{"formula": "CdGa4P4S", "sg": "R3m, rhombohedral", "xc": "DFT (LDA)", "calculated Eg (direct) [eV]": 1.278}
{"formula": "Pb2Zn3S2Se3", "sg": "R3m, rhombohedral", "case": "using the Hg2Zn3S2Se3 cell parameters", "xc": "DFT-HSE06", "calculated Eg (direct) [eV]": 1.798}
{"formula": "B4PAsSb2", "sg": "R3m", "case": "+0.5% uniaxial strain along [11-20]", "xc": "optB88-vdW", "calculated Eg (direct) [eV]": 1.397}
{"formula": "InGa5Sb6", "sg": "P3m1, trigonal", "xc": "DFT-HSE06", "calculated Eg (direct) [eV]": 0.402}
{"formula": "ordered ZnS0.25Se0.5Te0.25", "sg": "I-42m, tetragonal", "xc": "DFT (LDA)", "calculated Eg (direct) [eV]": 1.298}
{"formula": "SrY2O4", "sg": "Fd-3m, cubic", "case": "using the SrIn2O4 cell parameters", "xc": "DFT-HSE06", "calculated Eg (direct) [eV]": 5.986, "measured": "unstrained SrY2O4 (Pnma): band gap 6.1 eV (vacuum-ultraviolet reflectance)"}
{"formula": "KBaHgBi", "sg": "F-43m, cubic", "xc": "DFT-HSE06", "calculated Eg (direct) [eV]": 1.321}
{"formula": "Al3BN4", "sg": "R3m, rhombohedral", "xc": "PBE0", "calculated Eg (direct) [eV]": 5.836}
{"formula": "ordered Mg0.2Cd0.4Hg0.4Se", "sg": "I-4m2, tetragonal", "case": "uniaxial [110] strain of -2.4%", "xc": "DFT-HSE06", "calculated Eg (direct) [eV]": 0.878, "energy relative to the unstrained structure [meV/atom]": 1.352, "stress along the uniaxial loading direction (positive for tension) [GPa]": -0.607}
{"formula": "Rb2NaInCl4", "sg": "P2/m, monoclinic", "case": "using the Rb2NaInBr4 cell parameters", "xc": "DFT-PBEsol", "calculated Eg (direct) [eV]": 3.292}
{"formula": "SrNbNO2", "sg": "Ima2", "xc": "evGW@r2SCAN", "calculated Eg (direct) [eV]": 3.353, "measured": "SrNbNO2 (alloy, I4/mcm): band gap 1.9 eV (optical absorption edge)"}
{"formula": "GaAl5SbAs5", "sg": "P3m1, trigonal", "case": "-4.5% biaxial strain in (0001), no Poisson relaxation", "xc": "TPSSh", "calculated Eg (direct) [eV]": 1.127, "energy relative to the unstrained structure [meV/atom]": 57.75, "avg. in-plane stress (+ = tension) [GPa]": -9.292}
{"formula": "RbGaH4", "sg": "F-43m", "case": "+1% biaxial strain in the (111) plane", "xc": "DFT (LDA)", "calculated Eg (direct) [eV]": 4.623}
{"formula": "ordered GaTe0.5S0.5", "sg": "P63mc, hexagonal", "case": "under 1 GPa", "xc": "DD-r2SCANH", "calculated Eg (direct) [eV]": 1.698}
{"formula": "ordered Sc0.5Al0.5N", "sg": "P4/mmm, tetragonal", "case": "(001) biaxial strain, ε = -1.2%", "xc": "SCAN", "calculated Eg (direct) [eV]": 1.074}
{"formula": "GeSi5", "sg": "P3m1, trigonal", "case": "-2.25% biaxial strain in (0001), no Poisson relaxation", "xc": "GLLB-SC", "calculated Eg (direct) [eV]": 2.002}